Within mBEEF, the (11-20) surface of RbCrSe2 in R-3m (3.8 Å film) is found to have a net magnetization of 0.75 μB/atom.
The (11-20) face of SrRuNiO6 in #149 (10.0 Å thick film) was studied in TASK, where its net magnetization equals 0.22 μB/atom.
A (010)-oriented film of Fe2CoPt3 (~11 Å slab cut parallel to {110} of the tetragonal parent structure, with Ru occupying the outermost Fe sites) was studied in mBEEF, where its net magnetization equals 1.44 μB/atom.
Within DFT-r2SCAN, a (101) film of ZrCo2Ni4 (about 11 Å thick (on the ordered crystal's own axes), with Pt for the outermost Ni) is found to have a net magnetization of 0.67 μB/atom.
The (100) face of trirutile nickel tantalate (9.5 Å thick film) was studied in HLE16, where its net magnetization equals 0.22 μB/atom.
Within DFT-r2SCAN, Fe2Sn3Pb in #42 is found to have a net magnetization of 0.77 μB/atom.
A (100)-oriented film of ZrTiAg (around 9 angstroms thick, outermost silver swapped out for copper) was studied in DFT-PBEsol, where its net magnetization equals 0.16 μB/atom.
Within LDA+SOC, Np4AsP3 in Im-3m is found to have a net magnetization of 1.60 μB/atom.
CoPtNi2 in #119 was studied in DFT-PBEsol, where its net magnetization equals 0.85 μB/atom.
Within DFT-r2SCAN, a (111)-oriented film of Mn8N (around 8 angstroms thick, outermost manganese swapped out for iron) is found to have a net magnetization of 2.57 μB/atom.
The (100) face of BaCoTe2O8 in #12 (8.5 Å thick film) was studied in DFT-r2SCAN, where its net magnetization equals 0.25 μB/atom.
The (100) face of VRh2Ga in #139 (3.9 Å thick film) was studied in SOGGA, where its net magnetization equals 0.24 μB/atom.
Within DFT-HSE06, VMn3Te8 in #166 is found to have a net magnetization of 0.89 μB/atom.
Co5NiB2 in #5 was studied in HISS, where its net magnetization equals 1.11 μB/atom.
PrNi2In in #51 was studied in DFT-HSE06, where its net magnetization equals 0.53 μB/atom.
The (110) surface of Ti3Co2Cu in P4/mmm (6.3 Å film) was studied in SOGGA, where its net magnetization equals 0.00 μB/atom.
Within PBEsol+SOC, the (0001) face of Co2Pt3Ni in #164 (6.4 Å thick film) is found to have a net magnetization of 0.94 μB/atom.
Co6BSiGe in #174 was studied in DFT-r2SCAN, where its net magnetization equals 0.80 μB/atom.
Na2MnH6 in #225 was studied in DFT-PBEsol, where its net magnetization equals 0.33 μB/atom.
The (11-20) face of SrMnF6 in #166 (10.7 Å thick film) was studied in PBEsol+U, where its net magnetization equals 0.38 μB/atom.
Within PBEsol+SOC, U2BiN2 in #139 is found to have a net magnetization of 0.50 μB/atom.
Experimentally, Co0.25Pt0.75 (Pm-3m) has a saturation moment per atom of 0.7 μB. Within DFT-HSE06, CoPt3 in #166 is found to have a net magnetization of 0.73 μB/atom.
Within DFT-PBEsol, the (110) face of ordered CoNiGe0.5Si1.5 in #42 (11.0 Å thick film) is found to have a net magnetization of 0.03 μB/atom.
Within N12-SX, Ag2FeCuAs2O8 in P-4 is found to have a net magnetization of 0.36 μB/atom.